ZrTi3Si2Ge2 (Pm), +0.8% biaxial strain in the (010) plane by DFT-LDA => near-Fermi-level density of states (DOS, window half-width ≈ 0.2 eV) 0.433 states/eV per atom
LaCrGe3 (P63/mmc) by DFT (PBEsol) => near-Fermi-level density of states (DOS, window half-width ≈ 0.2 eV) 0.382 states/eV per atom, spin polarisation in the vicinity of the Fermi level -43.30 %, maximum site-projected spin moment 1.477 Bohr magnetons [experimental value: ordered moment = 1.4 μB (hexagonal perovskite, for Cr, 5 K, neutron powder diffraction)]
ReWS4 (Pm), +1.5% uniaxial strain along [100] by PBE+D3(BJ) => near-Fermi-level density of states (DOS, window half-width ≈ 0.2 eV) 0.443 states/eV per atom, strain energy 1.783 meV atom⁻¹, uniaxial stress (tension positive) 2.114 GPa
Nb2AsP (Imm2), -2.25% biaxial strain in the (001) plane by revTPSS => near-Fermi-level density of states (DOS, window half-width ≈ 0.2 eV) 0.176 states/eV per atom
Hf2CSi (Pmc2_1) by DFT (PBEsol) => near-Fermi-level density of states (DOS, window half-width ≈ 0.2 eV) 0.223 states/eV per atom
Co3Au3Sn2 (R3m) by DFT-LDA => near-Fermi-level density of states (DOS, window half-width ≈ 0.2 eV) 0.973 states/eV per atom, spin polarisation in the vicinity of the Fermi level -48.76 %, maximum site-projected spin moment 1.426 Bohr magnetons
Sr2RuSnO6 (C2/m) by DFT (PBEsol) => near-Fermi-level density of states (DOS, window half-width ≈ 0.2 eV) 0.488 states/eV per atom, spin polarisation in the vicinity of the Fermi level -99.20 %, maximum site-projected spin moment 1.371 Bohr magnetons
IrCuAl2 (P4/mmm) by DFT (PBEsol) => near-Fermi-level density of states (DOS, window half-width ≈ 0.2 eV) 0.374 states/eV per atom, Fermi-surface average of v_F 6.779 10⁵ m/s, Hill shear modulus 49.97 GPa, isotropic Young's modulus in the Voigt–Reuss–Hill (VRH) scheme 137.7 GPa, c11 309.5 GPa, c12 82.80 GPa
rutile CrO2 (P4_2/mnm) by DFT (PBEsol) => near-Fermi-level density of states (DOS, window half-width ≈ 0.2 eV) 0.258 states/eV per atom, spin polarisation in the vicinity of the Fermi level 99.99 %, maximum site-projected spin moment 1.994 Bohr magnetons
Ti2CSn MAX phase (P6_3/mmc), +1.5% shear strain between [11-20] and [1-100] by DFT (r2SCAN) (remark: doubtful: the k-mesh, or the interpolation on it, may be too coarse) => near-Fermi-level density of states (DOS, window half-width ≈ 0.2 eV) 0.443 states/eV per atom
MnPtNiGa (F-43m) by DFT (PBEsol) => near-Fermi-level density of states (DOS, window half-width ≈ 0.2 eV) 0.624 states/eV per atom, Fermi-surface average of v_F 4.793 10⁵ m/s, spin polarisation in the vicinity of the Fermi level -29.48 %, maximum site-projected spin moment 3.485 Bohr magnetons
HfNb3Si3Ge (Pm), +0.5% uniaxial strain along [010] by WC => near-Fermi-level density of states (DOS, window half-width ≈ 0.2 eV) 0.576 states/eV per atom
A15 Ta3Sn by DFT (r2SCAN) => near-Fermi-level density of states (DOS, window half-width ≈ 0.2 eV) 1.117 states/eV per atom
CoNi3Sn4 (R3) by DFT (r2SCAN) => near-Fermi-level density of states (DOS, window half-width ≈ 0.2 eV) 0.557 states/eV per atom
WC-type VN, +2% uniaxial strain along [1-100] by DFT (PBEsol) => near-Fermi-level density of states (DOS, window half-width ≈ 0.2 eV) 0.163 states/eV per atom, strain energy 5.897 meV atom⁻¹, uniaxial stress (tension positive) 11.44 GPa
VO2(R), +2.25% shear strain between [001] and [110] by DFT (PBE) => near-Fermi-level density of states (DOS, window half-width ≈ 0.2 eV) 0.513 states/eV per atom, spin polarisation in the vicinity of the Fermi level 96.55 %, maximum site-projected spin moment 1.052 Bohr magnetons, strain energy 1.989 meV atom⁻¹, shearing stress (τ) 2.820 GPa
WMoSiN (R3m), at 1.5 GPa by DFT (PBE) => near-Fermi-level density of states (DOS, window half-width ≈ 0.2 eV) 0.592 states/eV per atom, Fermi-surface average of v_F 3.919 10⁵ m/s
LaLi2In (Fm-3m), at 1 GPa by DFT (PBEsol) => near-Fermi-level density of states (DOS, window half-width ≈ 0.2 eV) 0.268 states/eV per atom, Fermi-surface average of v_F 3.748 10⁵ m/s
RhAl3 (Pm-3m) by rev-vdW-DF2 => near-Fermi-level density of states (DOS, window half-width ≈ 0.2 eV) 0.316 states/eV per atom, Fermi-surface average of v_F 6.281 10⁵ m/s, Hill shear modulus 43.00 GPa, isotropic Young's modulus in the Voigt–Reuss–Hill (VRH) scheme 116.7 GPa, c11 201.4 GPa, c12 102.9 GPa
Ta3W3C2N (P3) by DFT (PBEsol) => near-Fermi-level density of states (DOS, window half-width ≈ 0.2 eV) 0.391 states/eV per atom
TaMo2 (Fmmm) by revTPSS => near-Fermi-level density of states (DOS, window half-width ≈ 0.2 eV) 0.528 states/eV per atom, Fermi-surface average of v_F 7.305 10⁵ m/s
CdAgCu (Imma) by DFT-LDA => near-Fermi-level density of states (DOS, window half-width ≈ 0.2 eV) 0.342 states/eV per atom
SnSi4CGe4 (R3m) by DFT (PBE) => near-Fermi-level density of states (DOS, window half-width ≈ 0.2 eV) 0.120 states/eV per atom
CoPdNiSi6 (Imm2), -0.8% uniaxial strain along [010] by DFT (PBEsol) => near-Fermi-level density of states (DOS, window half-width ≈ 0.2 eV) 0.168 states/eV per atom, strain energy 0.310 meV atom⁻¹, uniaxial stress (tension positive) -0.771 GPa
Fe3Co2Ni (P4/mmm), +1% uniaxial strain along [001] by DFT (PBE) (remark: doubtful: the average over energy may be far from the value at the Fermi level itself, and can even change the other way) => near-Fermi-level density of states (DOS, window half-width ≈ 0.2 eV) 1.010 states/eV per atom, spin polarisation in the vicinity of the Fermi level -73.69 %
HfCrN2 (P-3m1) by DFT (PBE) => near-Fermi-level density of states (DOS, window half-width ≈ 0.2 eV) 0.304 states/eV per atom, Fermi-surface average of v_F 3.872 10⁵ m/s, spin polarisation in the vicinity of the Fermi level 27.95 %, maximum site-projected spin moment 2.317 Bohr magnetons
HfZrW2Nb2 (Imm2), on the lattice of HfZrW2Mo2 by DFT (PBEsol) => near-Fermi-level density of states (DOS, window half-width ≈ 0.2 eV) 0.825 states/eV per atom
MoPt2 (Immm), +4.5% shear strain between [001] and [010] by DFT-LDA => near-Fermi-level density of states (DOS, window half-width ≈ 0.2 eV) 0.609 states/eV per atom, Fermi-surface average of v_F 5.321 10⁵ m/s
full-Heusler Rh2FeSn (Fm-3m) by DFT (PBEsol) => near-Fermi-level density of states (DOS, window half-width ≈ 0.2 eV) 1.398 states/eV per atom, Fermi-surface average of v_F 1.864 10⁵ m/s, spin polarisation in the vicinity of the Fermi level -68.27 %, maximum site-projected spin moment 3.124 Bohr magnetons
MnFe2Pd3 (P4/mmm), +3% shear strain between [001] and [100] by DFT-LDA => near-Fermi-level density of states (DOS, window half-width ≈ 0.2 eV) 0.733 states/eV per atom, spin polarisation in the vicinity of the Fermi level -54.94 %, maximum site-projected spin moment 3.463 Bohr magnetons, strain energy 4.030 meV atom⁻¹, shearing stress (τ) 3.332 GPa
CuCo7 (P4/mmm), -0.5% biaxial strain in the (001) plane by DFT (PBE) => near-Fermi-level density of states (DOS, window half-width ≈ 0.2 eV) 1.131 states/eV per atom, spin polarisation in the vicinity of the Fermi level -73.10 %, maximum site-projected spin moment 1.658 Bohr magnetons, strain energy 0.387 meV atom⁻¹, average in-plane stress (σ_xx + σ_yy)/2 (tensile > 0) -1.115 GPa
HfNbO4 (R-3m) by DFT (PBEsol) => near-Fermi-level density of states (DOS, window half-width ≈ 0.2 eV) 0.965 states/eV per atom